DFT results

RuCoGaAl (P4mm)
functional: optB88-vdW
remark: doubtful: it includes the strain energy of another functional's geometry
E_f: -0.4 eV/atom

SrPd2Ga2 (I4/mmm)
functional: r²SCAN
E_f: -0.7 eV/atom

ScInAl2O6 (R3)
functional: PBE
remark: doubtful: it includes the strain energy of another functional's geometry
E_f: -2.7 eV/atom

MgSiAs2 (Pna21)
functional: MACE-MPA-0 (machine-learned potential)
E_f: -0.3 eV/atom

NbSn4S8Se2 (P3m1)
functional: WC
remark: doubtful: it includes the strain energy of another functional's geometry
E_f: -0.5 eV/atom

Pb4S2SeTe (Pmmm)
functional: PBEsol
E_f: -0.5 eV/atom

Cu2Al3 (P-3m1)
functional: PBEsol
E_f: -0.2 eV/atom

Zr4AlGe (P-6m2)
functional: PET-OMAD-S (machine-learned potential)
E_f: -0.5 eV/atom

Si3C2Ge (Imm2)
functional: PET-OMat-S (machine-learned potential)
E_f: 0.1 eV/atom

ZrSiO4 (Pmc21)
functional: SevenNet-0 (machine-learned potential)
E_f: -3.0 eV/atom
observed: ZrSiO4 (zircon, I41/amd): formation enthalpy = -2033.4 kJ/mol

In3Sn (Pmmn)
functional: PBEsol
E_f: 0.0 eV/atom

BaCu2PCl (I4mm)
functional: PET-OMat-S+D3(BJ) (machine-learned potential)
E_f: -0.8 eV/atom

HfTiMoN3 (P3m1)
functional: r²SCAN
remark: doubtful: it includes the strain energy of another functional's geometry
E_f: -1.4 eV/atom

InAl4P5 (R3m)
functional: PET-OMAD-S (machine-learned potential)
E_f: -0.5 eV/atom

CaPbAl4S8 (P422)
functional: revPBE
remark: doubtful: it includes the strain energy of another functional's geometry
E_f: -1.2 eV/atom

Ge2ZrSiO6 (Pmm2)
functional: MACE-MPA-0 (machine-learned potential)
E_f: -2.2 eV/atom

α-PbO2-type GeO2
functional: r²SCAN
remark: doubtful: it includes the strain energy of another functional's geometry
E_f: -1.8 eV/atom
observed: GeO2 (P3121): formation enthalpy = -550 kJ/mol, or -1.9 eV/atom (298 K, thermochemical tables)

Cs2Ge2Cl3I3 (P-4m2)
functional: MACE-MPA-0 (machine-learned potential)
E_f: -1.2 eV/atom

SnPbGe2 (P-4m2)
functional: PBE
E_f: 0.1 eV/atom

GeSiO4 (P21)
functional: r²SCAN
remark: doubtful: it includes the strain energy of another functional's geometry
E_f: -2.4 eV/atom

filled skutterudite LaRu4P12
functional: PBEsol
E_f: -0.8 eV/atom

Ag3SbTe4 (Pm-3m)
functional: rSCAN
remark: doubtful: it includes the strain energy of another functional's geometry
E_f: 0.1 eV/atom

Sr3WO6 (R-3)
functional: rSCAN
remark: doubtful: it includes the strain energy of another functional's geometry
E_f: -3.0 eV/atom

Rb2ThF6 (P-62m)
functional: LDA
E_f: -3.9 eV/atom